Compound  Symmetry  System  Method  Remark  Volume [Å3/atom]  lab value
Cd2SSe  I41/amd, no. 141  +0.75% biaxial strain in the (001) plane  HSE06  -  21.8  -
Al3Ga2O8  C2/m, no. 12  -1% biaxial strain in the (010) plane  SevenNet-0 (machine-learned potential)  -  10.0  -
CrRbSe2  I-4m2, no. 119  -  HSE06  -  29.1  -
Zn4Pd4CaBa  Cmmm, no. 65  -  HSE06  -  20.4  -
ZrHfGe2O8  Cm, no. 8  at 5 GPa  HSE06  -  11.9  -
TaIrNiZn  I-4m2  -  r²SCAN  -  13.9  -
NbMoPt6  P-6m2  -  HSE06  -  15.3  -
AlGa5P4As2  P3m1, no. 156  +2% uniaxial strain along [11-20]  WC  -  21.8  -
Al3RhMg2  R-3m, no. 166  -  LDA  -  16.2  -
MoV2Si  Ama2, no. 40  -  r²SCAN  -  13.3  -
WC-type NbN  -  -  PBEsol  -  10.7  volume = 10.44 Å³/atom (diffraction)
Ag3Sb  Pmmn  +0.75% biaxial strain in the (010) plane  r2SCAN+SOC  -  19.6  unstrained Ag3Sb (Pmmn): volume = 19.03 Å³/atom (diffraction)
Al2CuNiCo  P3m1, no. 156  -  HSE12s+SOC  doubtful: this method may have relaxed the cell to another structure than the given one  13.7  -
HfSc2In  P4/mmm, no. 123  -  r²SCAN  -  22.8  -
TaCuO3  C2/m, no. 12  -  PBEsol  -  13.8  -
SnLa4Se3  I4/mmm, no. 139  -0.8% uniaxial strain along [100]  SG4  -  28.7  -
ZrAuIn  F-43m  -  PBEsol  -  22.1  -
L11 CuAu  -  -  PBEsol  -  14.5  CuAu (P4/mmm): volume = 14.39 Å³/atom (diffraction)
Sn2Ni2ScLa  P-3m1, no. 164  at 1 GPa  HISS  -  20.5  -
Zn6SSe2Te3  Pm, no. 6  -  MACE-MPA-0 (machine-learned potential)  -  26.0  -
Ni2GeO4  Fd-3m, no. 227  -  MS-B86bl  -  10.1  -
LaIr  P63/mmc  -  MS-PBEl  -  24.7  -
NbIrTiAl  F-43m  -  MACE-MPA-0 (machine-learned potential)  not the ground state  15.7  -
Ge8SiC  Imm2, no. 44  -3.6% biaxial strain in the (001) plane  vdW-DF-C09  -  19.9  -